rVV10 run on BaSrTiRuO6 in F-43m, +4.5% uniaxial strain along [111] finished: calculated E_gap = 0.00 eV
LDA run on 2H-WTe2 in P63/mmc finished: onset energy of strong light absorption (abs. coeff. 10/μm) = 1.391 eV, R(589 nm) = 47.01 %, real part of the complex refractive index at 589 nm = 4.749, 589 nm extinction coefficient = 1.672, real part of the complex refractive index at 193 nm = 1.584, 193 nm extinction coefficient = 1.972
PBEsol run on Ba2Ag2ZnO2Se2 in I4/mmm finished: electron effective mass m* = 0.10 m_0
LDA run on W2VSnSe8 in P3m1, on the lattice of W2VSnS8 finished: N(E) within ~0.4 eV of EF = 0.469 states/eV per atom
HSE03 run on ordered SrTe0.8Se0.2 in C2/m finished: calculated E_gap = 2.30 eV
r2SCAN run on Ag2Li2TiS4 in I-42m, +2% uniaxial strain along [001] finished: optical transition energy (median) = 4.542 eV, total energy per atom referenced to zero strain = 0.679 meV atom⁻¹, axial stress under uniaxial loading (tensile positive) = 0.582 GPa
r2SCAN run on ZrNiPdSi2 in I-4m2 finished: average volume per atom = 14.7 Å3/atom
OFR2 run on Nb5C4N in R-3m finished: ΔEf = -0.81 eV/atom
vdW-DF3-opt2 run on Ca2Pt2Zn in Immm finished: average volume per atom = 20.6 Å3/atom
HSE06+D3(BJ) run on C4H10N2O4 in P212121, at 8 GPa finished: calculated E_gap = 6.59 eV [lab value: C4H10N2O4 (P212121) at ambient pressure: optical gap = 5.1 eV (single crystal, UV-vis absorbance and diffuse reflectance edge)]
PET-OMat-S (machine-learned potential) run on Ba4Se3 in R-3m finished: average volume per atom = 42.4 Å3/atom
PBEsol run on Nb2Au in C2/m finished: bulk modulus B = 186 GPa
PBEsol run on Fr2Sb3 in Fmmm, on the lattice of Fr2Bi3 finished: average nearest-neighbor distance ⟨dNN⟩ = 3.295 Å, average nearest-neighbor distance at the 2-coordinate Sb site = 2.808 Å
r2SCAN run on La2Cr2C3 in C2/m finished: calculated E_gap = 0.00 eV
r2SCAN run on LiBa2RuO6 in I4/mmm, on the lattice of LiSr2RuO6 finished: N(E) within ~0.2 eV of EF = 0.507 states/eV per atom, Voigt–Reuss–Hill shear modulus = 69.16 GPa, VRH Young's modulus = 179.6 GPa, Poisson's ratio (Voigt–Reuss–Hill average) = 0.298, speed of sound (longitudinal, polycrystalline) = 6.000 km/s, S-wave velocity of the polycrystalline material = 3.218 km/s
PET-MAD-S 1.6+D3(BJ) (machine-learned potential) run on FrCsNaSb in P-3m1 (remark: without LO-TO splitting) finished: highest-frequency Γ mode without LO–TO splitting = 133 1/cm
PBEsol run on FeCo2PdNi4 in P-4m2 finished: ΔEf = 0.00 eV/atom
r2SCAN run on Ti5Ru3 in Im-3m finished: bulk modulus B = 190 GPa
rVV10 run on C6H8Ga2O4 in P-1 finished: calculated E_gap = 2.85 eV
PBEsol+DMFT run on Fe3Co3Pt2 in Fmmm, -0.75% biaxial strain in the (010) plane finished: long-time d-shell moment in the paramagnet (maximum over sites) = 2.236 Bohr magnetons, largest unscreened (instantaneous) d-shell local moment = 2.614 Bohr magnetons
LDA run on Fe2Co9Pd in P3m1 (remark: doubtful: it includes the strain energy of another functional's geometry) finished: ΔEf = 0.09 eV/atom
r2SCAN run on HfZrCu2Ga2 in P-3m1 (remark: doubtful: the cells may differ in a second way, such as a distortion that only some of them made, so their differences needn't come from the stated change) finished: E_rel (reference: P-6m2 ordering, 50% unlike pairs) = -3.885 meV atom⁻¹
r²SCAN+rVV10 run on CdMg3Zn4Se8 in P3m1 finished: ΔEf = -1.03 eV/atom
r2SCAN run on CaBi3Fe3TiO12 in R3 finished: average volume per atom = 12.3 Å3/atom